Calculated properties

When IrRu [R-3m] is calculated with r²SCAN, the V/N is 13.9 Å^3/atom.
When ordered Cd₀.₅Hg₀.₂₅Zn₀.₂₅S₀.₂₅Te₀.₇₅ [Amm2] is calculated with r²SCAN, the V/N is 31.0 Å^3/atom.
We ran MACE-MPA-0 (machine-learned potential) on MgZn₂In₂O₆ [R3m] (ε_biax = +2% in the (11-20) plane) and found that its V/N is 13.5 Å^3/atom.
When BaCO3 [Imm2] is calculated with WC, the V/N is 15.9 Å^3/atom. When BaCO3 (Pnma) is measured, the volume is 15.23 Å³/atom (298 K, diffraction).
When Zr2Si [I4/mcm] is calculated with MACE-MPA-0 (machine-learned potential), the V/N is 19.3 Å^3/atom. Experiment gives it a volume of 19.39 Å³/atom (diffraction).
When TiPt₂Ag [I4/mmm] is calculated with r²SCAN, the V/N is 15.4 Å^3/atom.
When TaNb₂ [Cmcm] is calculated with r2SCAN+SOC, the V/N is 18.0 Å^3/atom.
We ran mBEEF on Ba2TiSnS6 [Fm-3m] and found that its V/N is 24.1 Å^3/atom.
We ran HSE on hexagonal Al₄SiC₄ (ε_biax = -1.5% in the (0001) plane) and found that its V/N is 10.9 Å^3/atom. In the lab, unstrained Al4SiC4 (P63mc) shows a volume of 11.20 Å³/atom (298 K, diffraction).
We ran vdW-DF3-opt2 on Ba₂SeH₂ [I4/mmm] and found that its V/N is 23.8 Å^3/atom.
We ran DFT-LDA on Li₃PSSe₃ [Cm] and found that its V/N is 20.8 Å^3/atom.
We ran PET-OMAD-S (machine-learned potential) on Hg₇SeTe₆ [R3m] and found that its V/N is 33.8 Å^3/atom.
We ran vdW-DF-cx on CaAu2InS4 [I-42m] and found that its V/N is 21.6 Å^3/atom.
We ran GGA-PBEsol on CaTl₂I₄ [C2/m] (uniaxially strained by -1.2% along [010]) (remark: doubtful) and found that its V/N is 40.3 Å^3/atom.
We ran r2SCAN+D3(BJ) on beryllium sulfide (BeS) [P-3m1] (ε_biax = -3% in the (0001) plane) and found that its V/N is 14.8 Å^3/atom.
When TaIrNi [P6₃/mmc] is calculated with DFT-LDA, the V/N is 13.6 Å^3/atom.